Calculated properties

rhombohedral Au2SbSn (No. 160) was studied in PBEsol, where its density of states within about 0.2 eV of the Fermi energy equals 0.447 states/eV per atom and its ⟨vF⟩ equals 9.546 10⁵ m/s. Within r2SCAN+rVV10, the (100) surface of CoPt2Ni (I4/mmm) (3.8 Å film) is found to have a workfunction of 5.26 eV. Within r2SCAN+SOC, a substitutional Au impurity at the Pd site (Au_Pd) in hexagonal BCaPdPt3 (No. 191) (1-in-6 replacement) is found to have a substitution energy E_sub of -0.21 eV. A two-dimensional structure of rhombohedral GeSe (No. 166) (layer number N = 1) was studied in rVV10, where its cleavage energy Ecl equals 0.53 J m⁻². Within GAM, chalcopyrite AgAlSe2 (No. 122) is found to have an E_f of -0.28 eV per atom. Within SG4, the (11-20) surface of Be6NiZn (R-3m) (7.3 Å film) is found to have a workfunction of 4.93 eV. tetragonal CuMg4Zn (No. 97) was studied in r2SCAN+D3(BJ) (remark: doubtful), where its density of states within about 0.2 eV of the Fermi energy equals 0.289 states/eV per atom. Within PET-OMAD-S+D3(BJ) (machine-learned potential), rhombohedral Cd4MgS2Te3 (No. 160) (remark: without LO-TO splitting) is found to have a top zone-centre optical mode of 371 cm-1. A substitutional Zn impurity at the Ga site (Zn_Ga) in orthorhombic As2GaK2Li (No. 64) (1-in-4 replacement) was studied in r2SCAN+rVV10, where its substitution energy E_sub equals 0.84 eV. Within PBEsol, monoclinic CoPt3Si8Ti2W2 (No. 12) is found to have a V/N of 14.1 Å3/atom. Ca3Ag3AsP2 (P-6) was studied in PBEsol, where its E_f equals -0.81 eV per atom. Within HSE06, the neutral Al vacancy (V_Al) in orthorhombic AlInS2 (No. 62) (pure-element reservoirs, 32-atom supercell) (remark: doubtful: it includes the strain energy of another functional's geometry) is found to have a defect formation energy of 2.12 eV. Within HSE06, the (11-20) surface of LuAuSi (P-6m2) (6.4 Å film) (remark: doubtful: it includes the strain energy of another functional's geometry) is found to have an E_surf of 1.48 J m⁻². Within PBEsol, the (11-20) surface of CoPt2Cu2 (R3m) (4.0 Å film) is found to have an E_surf of 2.25 J m⁻². Within r2SCAN+SOC, a substitutional In impurity at the Pd site (In_Pd) (site 1 of 2) in D022 Pd3Ta (No. 139) (1-in-27 replacement) is found to have a density of states within about 0.4 eV of the Fermi energy of 0.381 states/eV per atom. Within r2SCAN, Ir substituting for Co in TaNbCo (Fmmm) (1 in 12) is found to have a density of states within about 0.4 eV of the Fermi energy of 0.899 states/eV per atom. tetragonal CoIrTa4 (No. 124) was studied in PBEsol, where its V/N equals 16.1 Å3/atom. Within r2SCAN, Pd substituting for Au (11-fold site) in ZrAu3Al2 (P63/mmc) (1 in 18) is found to have a lattice constant a of 4.411 Å, a length of lattice vector c of 12.43 Å, a mean dopant-site bond length (CN = 11) of 2.807 Å and a change in average atomic volume of -0.419 %. Within HSE06, Pd substituting for Ge in GeSb2Te4 (R3m) (1 in 7) (remark: doubtful) is found to have a computed electronic gap between occupied and empty levels of 0.166 eV. Within LDA, a substitutional Nb impurity at the Ti site (Nb_Ti) in tetragonal InIrRhTi (No. 119) (1-in-8 replacement) is found to have a density of states within about 0.4 eV of the Fermi energy of 0.442 states/eV per atom. Within PBEsol+DMFT, HoNiBi (F-43m) (remark: 4f levels left out) is found to have a computed band gap Eg of 0.00 eV. The neutral Pd vacancy (V_Pd) in orthorhombic Cu2PdSe4 (No. 74) (pure-element reservoirs, 28-atom supercell) was studied in r2SCAN+SOC (remark: doubtful: it includes the strain energy of another functional's geometry), where its defect formation energy equals 2.39 eV. Br substituting for S in AgCuS (Cmcm) (1 in 8) was studied in HSE06, where its computed maximum bandgap in the neighbourhood of the Fermi energy equals 0.483 eV and its computed electronic gap between occupied and empty levels equals 0.000 eV. In the lab, undoped AgCuS (room-temperature orthorhombic (beta), Cmc21) shows a band gap of 0.9 eV (optical diffuse reflectance). tetragonal In2NTi6 (No. 123) was studied in r2SCAN+SOC (remark: doubtful: it includes the strain energy of another functional's geometry), where its E_f equals -0.63 eV per atom. Within B3LYP, ZnCdV2O7 (C2) is found to have a computed band gap Eg of 4.13 eV. Within PET-OMat-S (machine-learned potential), a tetragonal As2CoLa(101) slab (No. 129) (10.9 Å slab) is found to have an E_surf of 0.71 J m⁻². a rhombohedral Co4Pd(11-20) slab (No. 166) (6.3 Å slab) was studied in PBEsol, where its E_surf equals 2.40 J m⁻². A substitutional Pd impurity at the Ir site (Pd_Ir) in hexagonal Ir2RhY3Zn3 (No. 189) (25% Pd doping) was studied in LDA, where its density of states within about 0.4 eV of the Fermi energy equals 0.534 states/eV per atom. Within HLE17, Ag3AuAl4O8 (Imm2) is found to have a computed band gap Eg of 1.50 eV. Within r2SCAN+D3(BJ)-ATM, a neutral Nb vacancy in NbTeBr3 (P2/c) (40-atom cell) is found to have a total spin moment ms of the cell of 1 μ_B and a largest atomic spin magnetic moment of 0.365 μ_B. an orthorhombic Ca2IrSr(001) slab (No. 63) (9.2 Å slab) was studied in r2SCAN, where its density of states within about 0.2 eV of the Fermi energy equals 0.438 states/eV per atom. Within HSE06, a cubic AlPtRuZn(110) slab (No. 216) (4.2 Å slab) is found to have a computed band gap Eg of 0.00 eV.